{"formula": "Fe7P6As", "sg": "#36", "xc": "DFT-PBE", "cell volume per atom [Å³/atom]": 11.8}
{"formula": "VW2Mo3C6", "sg": "#156", "xc": "DFT-PBEsol", "electronic DOS in a window of about ±0.4 eV centered on the Fermi energy [states/eV per atom]": 0.321}
{"formula": "KAsO2", "sg": "#166", "xc": "DFT-PBEsol", "E_form [eV atom⁻¹]": -1.10}
{"formula": "LiPd", "sg": "#187", "xc": "PET-OMAD-S (machine-learned potential)", "remark": "without LO-TO splitting", "top zone-centre optical mode [cm-1]": 411}
{"formula": "beta-Si3N4", "xc": "r2SCAN+rVV10", "calculated direct band gap [eV]": 5.146, "experiment": "Si3N4 (Fd-3m): band gap 4.85 eV (powder, soft X-ray emission and absorption)"}
{"formula": "ordered Sn0.25Si0.75O2", "sg": "#65", "case": "on the lattice of GeSi3O8", "xc": "DFT-PBE", "calculated direct band gap [eV]": 4.112}
{"formula": "InGaP2", "sg": "R-3m", "xc": "vdW-DF-cx", "electronic DOS in a window of about ±0.2 eV centered on the Fermi energy [states/eV per atom]": 0.559}
{"formula": "LaLi2", "sg": "P6/mmm", "xc": "PET-MAD-S 1.6 (machine-learned potential)", "B0 [GPa]": 18}
{"formula": "CrOBr", "case": "2D slab, +1.5% biaxial strain in its plane", "xc": "PBE+U", "magnetic moment [μB per atom]": 1.00}
{"formula": "CoSbS", "sg": "#198", "xc": "DFT-PBE", "directional harmonic mean hole mass ⟨1/mh*⟩⁻¹ [m₀]": 0.502}
{"formula": "InGa2Al3N6", "sg": "#156", "case": "-0.8% biaxial strain in the (10-10) plane", "xc": "DFT-r2SCAN", "static relative permittivity": 9.3}
{"formula": "K2SeBr6", "sg": "#225", "xc": "HSE06@PBE", "calculated band gap Eg [eV]": 2.28}
{"formula": "In2GaPAs2", "sg": "#71", "xc": "PET-OMat-S (machine-learned potential)", "cell volume per atom [Å³/atom]": 21.6}
{"formula": "Re2N3F3", "sg": "#5", "xc": "rev-vdW-DF2", "E_form [eV atom⁻¹]": -0.98}
{"formula": "GeBiSbS4", "sg": "#160", "xc": "DFT-r2SCAN", "remark": "doubtful: the gap is so narrow that the bands may be inverted", "directional harmonic mean hole mass ⟨1/mh*⟩⁻¹ [m₀]": 2.360}
{"formula": "ordered Na0.5Li0.5S", "sg": "#156", "xc": "MACE-MPA-0+D3(BJ) (machine-learned potential)", "E_form [eV atom⁻¹]": -0.99}
{"formula": "WVS2Te2", "sg": "#156", "xc": "PBE+D3(BJ)", "magnetic moment [μB per atom]": 0.13}
{"formula": "tetragonal PbTiO3", "sg": "#99", "case": "+1% biaxial strain in the (001) plane", "xc": "PET-MAD-S 1.6 (machine-learned potential)", "remark": "doubtful: it relaxed to a cell whose proportions differ from the given one's by over 8%", "cell volume per atom [Å³/atom]": 13.0, "experiment": "unstrained PbTiO3 (P4mm): volume 12.68 Å³/atom (298 K, diffraction)"}
{"formula": "cubic Y2O3", "sg": "Ia-3", "xc": "DFT (LDA)", "remark": "doubtful: it includes the strain energy of another functional's geometry", "E_form [eV atom⁻¹]": -3.98, "experiment": "formation enthalpy -1905.4 kJ/mol, or -3.9496 eV/atom (α, 298 K)"}
{"formula": "Ta2O5", "sg": "#65", "case": "started as P2/m", "xc": "DFT (LDA)", "density [g/cm3]": 7.705, "⟨dNN⟩ [Å]": 1.927, "lattice constant a [Å]": 3.822, "lattice parameter b [Å]": 12.95, "unit-cell parameter c [Å]": 3.849, "minimum nearest-neighbour distance for Ta [Å]": 1.895, "experiment": "Ta2O5 (β (orthorhombic)): density 8.18 g/cm³ (296 K)"}
{"formula": "6H-SiC", "sg": "#186", "case": "started as P63mc (form 2)", "xc": "DFT-PBEsol", "E_form [eV atom⁻¹]": -0.27, "experiment": "formation enthalpy -65.2 kJ/mol (6H, 298 K)"}
{"formula": "CsSnCl2Br", "sg": "#123", "case": "+3% biaxial strain in the (001) plane", "xc": "DFT-r2SCAN", "strain along the (001) plane normal [%]": -0.890}
{"formula": "VCo2Si6", "sg": "#164", "xc": "DFT-PBE", "remark": "doubtful: it includes the strain energy of another functional's geometry", "E_form [eV atom⁻¹]": -0.31}
{"formula": "HfTaNbN3", "sg": "#107", "xc": "LAK", "remark": "doubtful: it includes the strain energy of another functional's geometry", "E_form [eV atom⁻¹]": -1.27}